Pb4STe3 (R-3m)
functional: PET-OMAD-S (machine-learned potential)
volume: 31 Å³/atom

BeZn3S4 (P-43m)
functional: DFT-PBEsol
volume: 18 Å³/atom

4H-gallium selenide, -1% uniaxial deformation along [112̄0]
functional: r2SCAN+D3(BJ)
volume: 24 Å³/atom
observed: unstrained GaSe (P63mc): volume 24.41 Å³/atom (diffraction)

InAl4N5 (R-3m), +0.8% biaxial strain in the (0001) plane
functional: DFT-r2SCAN
volume: 9 Å³/atom

Ta3MoGe2C2 (P3m1)
functional: DFT-PBEsol
volume: 14 Å³/atom

Fe4AsP (Imma)
functional: vdW-DF2
remark: not the ground state
volume: 13 Å³/atom

ordered Nb₀.₄Ta₀.₆ (C2/m)
functional: SevenNet-0 (machine-learned potential)
volume: 18 Å³/atom

Au2AgSn2 (P3m1)
functional: DFT-r2SCAN
volume: 22 Å³/atom

CaCuB (P6̄m2)
functional: rVV10
volume: 16 Å³/atom

Cd₂Ag₃ (Immm)
functional: DFT-HSE06
volume: 19 Å³/atom

GdIr₃Pt₂ (P6/mmm)
functional: MACE-MPA-0 (machine-learned potential)
volume: 18 Å³/atom

OsSb₂ (osmium diantimonide) (Pnnm)
functional: OFR2
volume: 21 Å³/atom
observed: volume 20.95 Å³/atom (diffraction)

Ba₂Fe₂OS₂F₂ (I4/mmm)
functional: DFT-PBEsol
volume: 17 Å³/atom
observed: volume 18.03 Å³/atom (diffraction)

RbTaSCl₄ (C2)
functional: DFT-PBEsol
volume: 28 Å³/atom

NiSi (nickel monosilicide) (Fm3̄m)
functional: GFN1-xTB (tight binding)
volume: 14 Å³/atom
observed: NiSi (Pnma): volume 12.10 Å³/atom (diffraction)

InMnP (P4/nmm)
functional: SOGGA
volume: 15 Å³/atom